{"formula": "rhombohedral ordered Mg0.2Zn0.8S", "sg": "R3m", "xc": "PBE", "single-crystal elastic constant C13 [GPa]": 38.55, "single-crystal elastic constant C33 [GPa]": 123.3, "single-crystal elastic constant C44 [GPa]": 23.91, "ν_H": 0.308, "polycrystalline P-wave velocity [km/s]": 5.407, "isotropic aggregate V_S [km/s]": 2.847}
{"formula": "tetragonal BSbO4", "sg": "I41/amd", "xc": "LDA", "single-crystal elastic constant C13 [GPa]": 163.3, "single-crystal elastic constant C33 [GPa]": 575.0, "single-crystal elastic constant C44 [GPa]": 125.6, "ν_H": 0.281, "polycrystalline P-wave velocity [km/s]": 7.975, "isotropic aggregate V_S [km/s]": 4.400}
{"formula": "trigonal GaScNAs", "sg": "P3m1", "xc": "PBE", "single-crystal elastic constant C13 [GPa]": 40.79, "single-crystal elastic constant C33 [GPa]": 140.9, "single-crystal elastic constant C44 [GPa]": 25.24}
{"formula": "SnZnS2", "sg": "R3m", "xc": "rev-vdW-DF2", "single-crystal elastic constant C13 [GPa]": 9.60, "single-crystal elastic constant C33 [GPa]": 28.52, "single-crystal elastic constant C44 [GPa]": 7.94, "ν_H": 0.268}
{"formula": "trigonal CdH2O2", "sg": "P-3m1", "xc": "rev-vdW-DF2", "single-crystal elastic constant C13 [GPa]": 23.13, "single-crystal elastic constant C33 [GPa]": 54.95, "single-crystal elastic constant C44 [GPa]": 18.72, "ν_H": 0.287}
{"formula": "tetragonal Li2LuInO4", "sg": "I-4m2", "xc": "PBEsol", "single-crystal elastic constant C13 [GPa]": 73.30, "single-crystal elastic constant C33 [GPa]": 70.00, "single-crystal elastic constant C44 [GPa]": 70.49, "Voigt–Reuss–Hill shear modulus [GPa]": 51.00, "Young's modulus (Voigt–Reuss–Hill average) [GPa]": 131.1}
{"formula": "rhombohedral ordered AlP0.5As0.5", "sg": "R3m", "xc": "LDA", "single-crystal elastic constant C13 [GPa]": 44.35, "single-crystal elastic constant C33 [GPa]": 159.6, "single-crystal elastic constant C44 [GPa]": 38.80, "ν_H": 0.274, "H_V (empirical estimate) [GPa]": 6.656, "polycrystalline P-wave velocity [km/s]": 6.724}
{"formula": "WMoSe2Te2", "sg": "P-6m2", "xc": "PBE+D3(BJ)", "single-crystal elastic constant C13 [GPa]": 14.45, "single-crystal elastic constant C33 [GPa]": 69.45, "single-crystal elastic constant C44 [GPa]": 26.92, "ν_H": 0.184}
{"formula": "ZnSiN2", "sg": "R3m", "xc": "PBEsol", "single-crystal elastic constant C13 [GPa]": 98.24, "single-crystal elastic constant C33 [GPa]": 371.8, "single-crystal elastic constant C44 [GPa]": 80.10, "ν_H": 0.287, "polycrystalline P-wave velocity [km/s]": 8.019, "isotropic aggregate V_S [km/s]": 4.382}
{"formula": "TiIrCo2", "sg": "P4/mmm", "xc": "PBEsol", "single-crystal elastic constant C13 [GPa]": 197.4, "single-crystal elastic constant C33 [GPa]": 398.1, "single-crystal elastic constant C44 [GPa]": 193.5, "ν_H": 0.275, "polycrystalline P-wave velocity [km/s]": 6.112, "isotropic aggregate V_S [km/s]": 3.403}
{"formula": "GeHfN2", "sg": "R-3m", "xc": "optB88-vdW", "single-crystal elastic constant C13 [GPa]": 75.25, "single-crystal elastic constant C33 [GPa]": 322.5, "single-crystal elastic constant C44 [GPa]": 72.36, "ν_H": 0.241, "polycrystalline P-wave velocity [km/s]": 5.740, "isotropic aggregate V_S [km/s]": 3.354}
{"formula": "trigonal Al3PAs2", "sg": "P3m1", "xc": "PBE+D3(BJ)", "single-crystal elastic constant C13 [GPa]": 40.85, "single-crystal elastic constant C33 [GPa]": 152.4, "single-crystal elastic constant C44 [GPa]": 37.23, "ν_H": 0.270, "H_V (empirical estimate) [GPa]": 6.404, "polycrystalline P-wave velocity [km/s]": 6.385}
{"formula": "hexagonal ordered W0.75Mo0.25Se2", "sg": "P-6m2", "xc": "r²SCAN+rVV10", "single-crystal elastic constant C13 [GPa]": 10.87, "single-crystal elastic constant C33 [GPa]": 47.51, "single-crystal elastic constant C44 [GPa]": 15.90, "ν_H": 0.208}
{"formula": "tetragonal SrCuO2", "xc": "PBEsol", "single-crystal elastic constant C13 [GPa]": 47.92, "single-crystal elastic constant C33 [GPa]": 174.4, "single-crystal elastic constant C44 [GPa]": 54.41, "ν_H": 0.260, "polycrystalline P-wave velocity [km/s]": 6.079, "isotropic aggregate V_S [km/s]": 3.461}
{"formula": "ZrMoN2", "sg": "R-3m", "xc": "PBE", "single-crystal elastic constant C13 [GPa]": 222.7, "single-crystal elastic constant C33 [GPa]": 404.5, "single-crystal elastic constant C44 [GPa]": 191.7, "ν_H": 0.318, "polycrystalline P-wave velocity [km/s]": 7.373, "isotropic aggregate V_S [km/s]": 3.811}
{"formula": "trigonal Al3PAsSb", "sg": "P3m1", "xc": "PBEsol", "single-crystal elastic constant C13 [GPa]": 36.48, "single-crystal elastic constant C33 [GPa]": 134.8, "single-crystal elastic constant C44 [GPa]": 31.40, "ν_H": 0.272, "H_V (empirical estimate) [GPa]": 5.491, "polycrystalline P-wave velocity [km/s]": 5.721}
{"formula": "tetragonal Rb2LiBiCl6", "sg": "P4/mmm", "xc": "PBE", "single-crystal elastic constant C13 [GPa]": 8.37, "single-crystal elastic constant C33 [GPa]": 21.91, "single-crystal elastic constant C44 [GPa]": 5.13}
{"formula": "hexagonal MoSeTe", "sg": "P-6m2", "xc": "rVV10", "single-crystal elastic constant C13 [GPa]": 14.51, "single-crystal elastic constant C33 [GPa]": 53.27, "single-crystal elastic constant C44 [GPa]": 15.07, "ν_H": 0.236}
{"formula": "hexagonal ordered AlSe0.5S0.5", "sg": "P-6m2", "xc": "PBE+D3(BJ)", "single-crystal elastic constant C13 [GPa]": 9.94, "single-crystal elastic constant C33 [GPa]": 38.76, "single-crystal elastic constant C44 [GPa]": 8.64, "ν_H": 0.254}
{"formula": "trigonal ordered CuCl0.75Br0.25", "sg": "P3m1", "xc": "GFN1-xTB (tight binding)", "single-crystal elastic constant C13 [GPa]": 46.11, "single-crystal elastic constant C33 [GPa]": 84.47, "single-crystal elastic constant C44 [GPa]": 10.10, "ν_H": 0.401, "polycrystalline P-wave velocity [km/s]": 4.175, "isotropic aggregate V_S [km/s]": 1.701}
{"formula": "Sc2InGaO6", "sg": "P-3m1", "xc": "PBE", "single-crystal elastic constant C13 [GPa]": 75.56, "single-crystal elastic constant C33 [GPa]": 245.9, "single-crystal elastic constant C44 [GPa]": 61.17, "ν_H": 0.377, "polycrystalline P-wave velocity [km/s]": 6.533, "isotropic aggregate V_S [km/s]": 2.900}
{"formula": "trigonal CsTlBr2", "sg": "P-3m1", "xc": "PBE", "single-crystal elastic constant C13 [GPa]": 9.45, "single-crystal elastic constant C33 [GPa]": 23.49, "single-crystal elastic constant C44 [GPa]": 7.51, "ν_H": 0.317, "polycrystalline P-wave velocity [km/s]": 2.077, "isotropic aggregate V_S [km/s]": 1.076}
{"formula": "hexagonal TaC", "sg": "P-6m2", "case": "using the MoC cell parameters", "measured": "unstrained TaC (face centered cubic, Fm-3m): Poisson's ratio = 0.24", "xc": "PBE", "single-crystal elastic constant C13 [GPa]": 218.0, "single-crystal elastic constant C33 [GPa]": 982.0, "single-crystal elastic constant C44 [GPa]": 114.0, "ν_H": 0.314, "polycrystalline P-wave velocity [km/s]": 6.596, "isotropic aggregate V_S [km/s]": 3.436}
{"formula": "wurtzite BP", "measured": "BP (F-43m): Poisson's ratio = 0.15 (polycrystal, derived from nanoindentation modulus and X-ray bulk modulus), Knoop hardness = 3200 kgf/mm² (100 g load)", "xc": "rev-vdW-DF2", "single-crystal elastic constant C13 [GPa]": 21.43, "single-crystal elastic constant C33 [GPa]": 451.2, "single-crystal elastic constant C44 [GPa]": 134.5, "ν_H": 0.123, "H_V (empirical estimate) [GPa]": 24.64, "polycrystalline P-wave velocity [km/s]": 11.34}
{"formula": "tetragonal TiInN2", "sg": "P4/mmm", "xc": "LDA", "single-crystal elastic constant C13 [GPa]": 161.1, "single-crystal elastic constant C33 [GPa]": 310.5, "single-crystal elastic constant C44 [GPa]": 99.32, "ν_H": 0.292, "polycrystalline P-wave velocity [km/s]": 7.248, "isotropic aggregate V_S [km/s]": 3.928}
{"formula": "trigonal Si3P4", "sg": "P31c", "xc": "PBEsol", "single-crystal elastic constant C13 [GPa]": 32.23, "single-crystal elastic constant C33 [GPa]": 132.0, "single-crystal elastic constant C44 [GPa]": 28.11, "ν_H": 0.276, "polycrystalline P-wave velocity [km/s]": 6.664, "isotropic aggregate V_S [km/s]": 3.706}
{"formula": "tetragonal ordered PbS0.2Te0.8", "sg": "I4/mmm", "xc": "PBE", "single-crystal elastic constant C13 [GPa]": 7.38, "single-crystal elastic constant C33 [GPa]": 103.0, "single-crystal elastic constant C44 [GPa]": 13.07, "ν_H": 0.252, "polycrystalline P-wave velocity [km/s]": 3.019, "isotropic aggregate V_S [km/s]": 1.739}
{"formula": "WGeSi", "sg": "I4mm", "xc": "PBE", "single-crystal elastic constant C13 [GPa]": 92.04, "single-crystal elastic constant C33 [GPa]": 414.2, "single-crystal elastic constant C44 [GPa]": 163.6}
{"formula": "rhombohedral ordered AlTe0.5Se0.5", "sg": "R3m", "xc": "PBE+D3(BJ)", "single-crystal elastic constant C13 [GPa]": 9.89, "single-crystal elastic constant C33 [GPa]": 34.04, "single-crystal elastic constant C44 [GPa]": 9.94}
{"formula": "trigonal BeZn3S4", "sg": "P3m1", "xc": "PBEsol", "single-crystal elastic constant C13 [GPa]": 47.78, "single-crystal elastic constant C33 [GPa]": 169.7, "single-crystal elastic constant C44 [GPa]": 32.16, "ν_H": 0.301, "polycrystalline P-wave velocity [km/s]": 5.863, "isotropic aggregate V_S [km/s]": 3.129}
{"formula": "trigonal SrAlSnH", "sg": "P3m1", "xc": "r2SCAN", "single-crystal elastic constant C13 [GPa]": 17.95, "single-crystal elastic constant C33 [GPa]": 58.97, "single-crystal elastic constant C44 [GPa]": 31.64, "ν_H": 0.194, "polycrystalline P-wave velocity [km/s]": 4.572, "isotropic aggregate V_S [km/s]": 2.816}
{"formula": "trigonal HgTe", "sg": "P3221", "measured": "HgTe (F-43m): Poisson's ratio = 0.344 (isotropic average of measured elastic constants), longitudinal speed of sound = 2.76 km/s (298 K)", "xc": "r2SCAN", "single-crystal elastic constant C13 [GPa]": 9.16, "single-crystal elastic constant C33 [GPa]": 36.06, "single-crystal elastic constant C44 [GPa]": 14.91, "ν_H": 0.214, "polycrystalline P-wave velocity [km/s]": 1.802, "isotropic aggregate V_S [km/s]": 1.087}